Calculated properties

PBEsol gives HfSiGe2O8 (C2/m) (C2/m order with 33% unlike pairs) a volume of 10 Å3/atom.

r2SCAN+D3(BJ) gives AtCl$_2$I (P-1) (at 1.5 GPa) a volume of 32 Å3/atom.

LDA gives AlS$_2$Sc$_4$Se (P2/m) a volume of 18 Å3/atom.

SevenNet-0 (machine-learned potential) gives SiSn$_3$ (I-42d) a volume of 26 Å3/atom.

PET-OMat-S (machine-learned potential) predicts that AuNb (P4/mmm) has a volume of 18 Å3/atom.

HSE06 gives Ti2MnPt2CuAl2 (P-4m2) a volume of 14 Å3/atom.

LDA predicts that Al$_2$As$_3$Ga (P3m1) has a volume of 22 Å3/atom.

PBEsol predicts that Ru5Co3PtNi (P4mm) has a volume of 12 Å3/atom.

In experiments on C7H8O2S (P-1), the volume is 10.32 Å³/atom (293 K, diffraction). HSE06+D3 predicts that C$_7$H$_8$O$_2$S (P-1) has a volume of 10 Å3/atom.

When unstrained C2CaMgO6 (R-3) is measured, the volume is 10.67 Å³/atom (297 K, diffraction). rev-vdW-DF2 gives dolomite C$_2$CaMgO$_6$ (+0.8% uniaxial strain along [11-20]) a volume of 11 Å3/atom.

HSE06 predicts that Ba$_2$PbSrTe$_4$ (P2/m) has a volume of 40 Å3/atom.

PET-OMAD-S (machine-learned potential) predicts that In$_3$Sn$_4$ (C2/m) has a volume of 28 Å3/atom.

mBEEF gives GaNiSe$_2$ (P-4m2) (at 1.5 GPa) a volume of 21 Å3/atom.

PET-OMat-S (machine-learned potential) predicts that AsGaRh$_5$ (P4/mmm) has a volume of 15 Å3/atom.

HSE06 predicts that MnP-type MoAs (Pnma) (+1.5% uniaxial strain along [010]) has a volume of 16 Å3/atom.

r²SCAN predicts that Na2Li2TiS2O2 (C2/m) has a volume of 14 Å3/atom.